At the r2SCAN+rVV10 level, ZrSc₂Tl₂Se₆ (C2/m, monoclinic) shows an average volume per atom of 27.4 Å³ per atom.

According to r2SCAN+rVV10, TbLa₂K₃Se₆ (C2/m, monoclinic) has an average volume per atom of 30.8 Å³ per atom.

At the r²SCAN level, Rh₆CrV₃ (P2₁/m, monoclinic) shows an average volume per atom of 13.5 Å³ per atom.

At the r2SCAN+rVV10 level, CaNaAs (F-43m, cubic) shows an average volume per atom of 27.3 Å³ per atom.

According to r²SCAN, FeGdC₂ (Amm2, orthorhombic) has an average volume per atom of 12.8 Å³ per atom.

At the r²SCAN level, Sr7Sn3N2 (Cmmm) shows an average volume per atom of 29.1 Å³ per atom.

Experiment gives Pd2CsCl5 (Pnma) a volume of 27.29 Å³/atom (diffraction). At the r2SCAN+rVV10 level, Pd₂CsCl₅ (Pnma, orthorhombic) shows an average volume per atom of 26.6 Å³ per atom.

According to r2SCAN+rVV10, C₁₀H₉BrN₄OS (P-1, triclinic) has an average volume per atom of 10.9 Å³ per atom.